Calculated properties

ZnCdSeTe (#25), +2% uniaxial strain along [010] by HSEsol => calculated minimum direct band gap 1.407 eV
ZnSnAsSb (#160), +2% uniaxial strain along [1-100] by PET-OMAD-S (machine-learned potential) => average volume per atom 28.0 Å³/atom
SiO2 (P6222), +1.2% shear strain between [0001] and [11-20] by vdW-DF2 (remark: doubtful) => harmonic mean of the directional hole effective masses 2.463 m_0
lead titanate (#38), on the lattice of BaTiO3 by GW (G0W0 from LDA) => calculated minimum direct band gap 3.904 eV
Ge4SSe3 (#4), +2.4% uniaxial strain along [010] by HSE06@PBE => calculated band-gap energy 1.42 eV; vs observed: GeS0.25Se0.75 (alloy, Pnma): band gap 1.27 eV (nanostructure, diffuse reflectance)
CdHgSTe (#156), +1.6% biaxial strain in the (0001) plane by r2SCAN => lowest Γ-point phonon frequency excluding acoustic modes (imaginary reported as negative) 19.50 1/cm
CaFe2Si4O12 (#5) by r2SCAN (remark: not the ground state) => average volume per atom 11.3 Å³/atom
AgH4InO4 (P2/m) by PBE+D3(BJ) (remark: doubtful) => harmonic mean of the directional hole effective masses 2.783 m_0
Fe3Co5 (#25) by PBE => D_calc 8.463 g cm⁻³, nearest-neighbor distance averaged over all atoms 2.468 Å, lattice parameter along the a axis 2.503 Å, cell length b 7.258 Å, lattice constant c 4.992 Å, average of the 12 shortest interatomic distances from the Co site 2.515 Å
WMoSe4 (#59), -1.5% uniaxial strain along [001] by PBE+D3(BJ) => longest W bond length in the first coordination shell 2.533 Å, average transverse strain 0.268 %
ScBN2 (#187) by rev-vdW-DF2 => ΔHf 0.21 eV per atom
zinc-blende BP (F-43m) by HSE06@PBE => calculated band-gap energy 1.96 eV; vs observed: band gap 2.0 eV (adamantine, 300 K)
CdGa5P4 (#160) by PBE => average volume per atom 22.6 Å³/atom
Mn6IrFeN2 (#225), -1.2% biaxial strain in the (001) plane by PBE (remark: doubtful) => magnetic moment 0.47 μ_B/atom
Cu2ZnSiO4 (#164) by optB88-vdW => density of electronic states g(E) within roughly 0.2 eV on either side of the Fermi level 0.363 states/eV per atom
MoPtSi (#107) by PET-OMAD-S (machine-learned potential) => ΔHf -0.30 eV per atom